Computed values

* Ti3Co2PtSi3 (space group Cm), +2% uniaxial strain along [001]: EV93 near-Fermi-level density of states (DOS, window half-width ≈ 0.2 eV) 0.704 states/eV per atom
* CrFe2Ni9 (space group P4/mmm): DFT-r2SCAN total magnetic moment per atom 1.2 μB/atom
* TiCu5 (space group F-43m), +1.5% uniaxial strain along [110]: HISS atomic volume 13 Å³ per atom
* Ag2GeS3 (space group Cmc2_1), +0.8% biaxial strain in the (100) plane: evGW0@r2SCAN calculated E_gap 1.7 eV; vs lab value: unstrained Ag2GeS3 (Cmc21): band gap = 1.98 eV (optical absorption edge)
* C4H16B5NO11 (space group P1), +0.75% biaxial strain in the (001) plane: HSE06+D3 (remark: doubtful) m_h* (harmonic average over directions) 8.113 m_e
* Ta8Zn (space group I4/mmm): r2SCAN-L near-Fermi-level density of states (DOS, window half-width ≈ 0.2 eV) 0.927 states/eV per atom
* Pt9LiAg2 (space group P-3m1), -1.6% biaxial strain in the (0001) plane: SevenNet-0 (machine-learned potential) atomic volume 15 Å³ per atom
* Pt3Ni4 (space group Immm), spins ferromagnetic: MS-B86bl near-Fermi-level density of states (DOS, window half-width ≈ 0.4 eV) 1.073 states/eV per atom, spin polarization near the Fermi level -52.66 %, largest atomic spin magnetic moment 0.895 μB